DFT results

We ran rev-vdW-DF2 on fluorite CaF2 and found that its bulk modulus is 84 GPa. Measurements on it find a bulk modulus of 81 GPa (fluorite, isothermal, diamond anvil cell XRD). When rhombohedral Bi2Te3 in R-3m is calculated with r2SCAN, the bulk modulus is 20 GPa. As measured, Bi2Te3 (R-3m) has a bulk modulus of 32.5 GPa (alpha, rhombohedral tetradymite). We ran r2SCAN on rhombohedral Sb2Te3 and found that its bulk modulus is 21 GPa. In experiments on it, the bulk modulus is 44.8 GPa (single crystal). When rocksalt TiC in Fm-3m is calculated with rev-vdW-DF2, the bulk modulus is 259 GPa. Measurements on TiC (Fm-3m) find a bulk modulus of 242 GPa (NaCl structure, from elastic constants). We ran r2SCAN+rVV10 on forsterite (Mg2SiO4) and found that its bulk modulus is 135 GPa. Measurements on Mg2SiO4 (Pnma) find a bulk modulus of 129 GPa (olivine, single crystal, Brillouin scattering). We ran r2SCAN on hcp Sc in P63/mmc and found that its bulk modulus is 57 GPa. In experiments on it, the bulk modulus is 56.7 GPa (α, hcp, 300 K). When Mn3Sn in P63/mmc is calculated with rVV10, the bulk modulus is 144 GPa. Experimentally, it has a bulk modulus of 64.5 GPa (hexagonal kagome, antiferromagnetic, single crystal, 300 K, resonant ultrasound spectroscopy). When cubic perovskite TlMnCl3 is calculated with HSE06, the bulk modulus is 35 GPa. When NaCaB5O6(OH)6·5H2O in P-1 is calculated with rVV10, the bulk modulus is 44 GPa. When α-CsCl is calculated with HSEsol, the bulk modulus is 19 GPa. In experiments on CsCl (Pm-3m), the bulk modulus is 18.3 GPa (single crystal, 293 K, from single-crystal elastic constants). When zincblende CuBr is calculated with optB86b-vdW, the bulk modulus is 49 GPa. Experimentally, CuBr (F-43m) has a bulk modulus of 39 GPa (zincblende). We ran r2SCAN+D4 on LiF in Fm-3m and found that its bulk modulus is 79 GPa. Measurements on it find a bulk modulus of 67.1 GPa. When ZB InAs is calculated with HSE06+D3, the bulk modulus is 65 GPa. In the lab, it shows a bulk modulus of 58 GPa (300 K). We ran optB88-vdW, Reuss's bound, as under hydrostatic pressure on gillespite (BaFeSi4O10) and found that its bulk modulus is 82 GPa. In the lab, BaFeSi4O10 (P4/ncc) shows a bulk modulus of 62 GPa (gillespite I (tetragonal), single crystal, isothermal, static compression). When 413 MAX phase AlTi4N3 is calculated with AM05, the bulk modulus is 213 GPa. Measurements on it find a bulk modulus of 185 GPa (sound velocities). When fcc PdH is calculated with optB88-vdW, the bulk modulus is 174 GPa. In experiments on it, the bulk modulus is 187 GPa (polycrystal, X-ray diffraction in a diamond anvil cell). When tetragonal BaWO4 is calculated with r2SCAN+rVV10, the bulk modulus is 68 GPa. In experiments on it, the bulk modulus is 52 GPa (scheelite, 300 K, powder x-ray diffraction under pressure). We ran HSE06+D3 on YAl2 in Fd-3m and found that its bulk modulus is 93 GPa. Measurements on it find a bulk modulus of 80 GPa. We ran RPBE on PbBrF in P4/nmm (remark: it relaxed far from the starting structure) and found that its bulk modulus is 8 GPa. We ran BEEF-vdW on chalcopyrite CuAlS2 and found that its bulk modulus is 75 GPa. Experiment gives it a bulk modulus of 94 GPa (chalcopyrite). We ran r2SCAN, Reuss's bound at 300 K on Ni3P in I-4 and found that its bulk modulus is 208 GPa. As measured, Ni3P (I-4) has a bulk modulus of 195 GPa (295 K, synchrotron XRD in a diamond anvil cell with neon). We ran r2SCAN on BaZnF4 in Cmc2_1 and found that its bulk modulus is 62 GPa. We ran vdW-DF-cx on pyrochlore Y2Ti2O7 in Fd-3m and found that its bulk modulus is 198 GPa. When Y2Ti2O7 (Fd-3m) is measured, the bulk modulus is 170.7 GPa (single crystal, resonant ultrasound spectroscopy). We ran MS2 on delta′-LiAl3 and found that its bulk modulus is 71 GPa.